When ZrCu3 (Pmmn) is calculated with r2SCAN, the volume is 14.2 Å³/atom. When orthorhombic Hf3BN2 (Cmcm, #63) is calculated with PBEsol, the volume is 11.8 Å³/atom. When cubic Laves phase SrRh2 is calculated with r²SCAN+rVV10, the volume is 18.7 Å³/atom. We ran r2SCAN on orthorhombic praseodymium monosilicide (Pnma, #62) and found that its volume is 24.8 Å³/atom. We ran r2SCAN on hexagonal SrNiSi (P-6m2, #187) and found that its volume is 21.5 Å³/atom. When tetragonal SrGa2Al2 (I4/mmm, #139) is calculated with r2SCAN, the volume is 20.9 Å³/atom. When orthorhombic dysprosium indate is calculated with r2SCAN, the volume is 12.9 Å³/atom. When rhombohedral Th2IrAu (R-3m, #166) is calculated with r2SCAN, the volume is 26.8 Å³/atom. When tetragonal CsBa2Bi2O7 (I4/mmm, #139) is calculated with r2SCAN, the volume is 17.5 Å³/atom. We ran r2SCAN on tetragonal strontium orthogermanate (I4/mmm, #139) and found that its volume is 13.0 Å³/atom. When zinc-blende BP (F-43m) is calculated with r²SCAN+rVV10, the volume is 11.6 Å³/atom. Measurements on it find a volume of 11.68 Å³/atom (diffraction). When monoclinic magnesium tetraphosphide (P21/c, #14) is calculated with r²SCAN+rVV10, the volume is 19.5 Å³/atom. As measured, it has a volume of 19.46 Å³/atom (diffraction).